Calculated properties

## orthoferrite SmFeO₃
DFT-r2SCAN results
unit-cell edge length a: 5.624 Å
b-axis length: 7.690 Å
lattice parameter c: 5.369 Å
measured: a = 5.592, b = 7.706, c = 5.398 Å (diffraction, on the paper's own axes)

## gadolinium orthoferrite (GdFeO₃) (Pnma, #62)
AM05 results
unit-cell edge length a: 5.556 Å
b-axis length: 7.472 Å
lattice parameter c: 5.208 Å
measured: a = 5.596, b = 7.656, c = 5.335 Å (powder XRD, on the paper's own axes)

## calomel (mercurous chloride)
DFT-r2SCAN results
cell volume per atom: 28.2 Å³/atom
measured: volume = 27.35 Å³/atom (diffraction)

## thallium bismuth telluride (TlBiTe₂) (R-3m, #166)
r2SCAN+D3 results
calculated smallest valence-to-conduction band separation at the same k-point: 0.59 eV

## cubic perovskite barium zirconate
BLYP results
ion-clamped dielectric constant: 4.74
measured: electronic permittivity = 4

## antifluorite magnesium silicide
PBEsol, Reuss's bound at 300 K, on the crystal relaxed again in that results
K0: 53 GPa
measured: bulk modulus = 55 GPa

## orthorhombic strontium zirconate (Pnma, #62)
DFT-r2SCAN results
cell volume per atom: 13.9 Å³/atom
measured: volume = 13.79 Å³/atom (diffraction)

## K2WO4 (C2/m)
DFT-r2SCAN results
formation energy: -2.37 eV per atom
measured: formation enthalpy = -1581 kJ/mol